[WC] tetragonal HfO2, -2% biaxial strain in the (110) plane (remark: without LO-TO splitting): highest phonon wavenumber at q = 0 (without LO–TO splitting) = 694 1/cm [experiment: unstrained HfO2 (P21/c): highest zone-centre phonon 773 cm⁻¹ (Raman scattering)]
[DFT (LDA)] SrCaSn2O6 (No. 51), Pmma order with 67% unlike pairs: volume per atom = 12.6 Å3/atom
[DFT-PBE] RuNiAl2 (P4/mmm), -3% biaxial strain in the (001) plane (remark: without LO-TO splitting): highest phonon wavenumber at q = 0 (without LO–TO splitting) = 359 1/cm
[HSE06@PBE] SrLaGaO4 (No. 107), +1.5% biaxial strain in the (110) plane: theoretical band gap = 5.25 eV
[vdW-DF2] NbMoAl4 (No. 22) (remark: doubtful: it includes the strain energy of another functional's geometry): ΔEf = -0.15 eV atom⁻¹
[GFN1-xTB (tight binding)] InAlP2 (P3m1): VRH shear modulus G = 28.95 GPa, Young's modulus (Voigt–Reuss–Hill average) = 76.12 GPa, C11 = 110.2 GPa, C12 = 51.14 GPa, C13 = 39.63 GPa, C33 = 136.7 GPa
[DFT-PBEsol] SnSi4C3Ge2 (No. 160): volume per atom = 15.2 Å3/atom
[DFT-PBEsol] CrN (I4/mmm), +2% uniaxial strain along [001], other dimensions held: average nearest-neighbour interatomic distance = 2.039 Å, minimum distance from Cr to its nearest neighbors = 2.039 Å, maximum first-shell bond length around chromium = 2.070 Å
[DFT-r2SCAN] rock-salt ZrC (No. 225), +0.8% biaxial strain in the (110) plane: volume per atom = 13.2 Å3/atom [experiment: unstrained ZrC (Fm-3m): volume 12.98 Å³/atom (298 K, diffraction)]
[SevenNet-0 (machine-learned potential)] 2H-SiC (P63mc), started as wurtzite: volume per atom = 10.5 Å3/atom [experiment: volume 10.34 Å³/atom (diffraction)]
[MACE-MPA-0 (machine-learned potential)] Mn3Fe3GaGe (No. 99): incompressibility = 108 GPa
[AM05] 1T-WS2 (remark: doubtful: it includes the strain energy of another functional's geometry): structural energy difference relative to the R-3m form = 6.96 meV atom⁻¹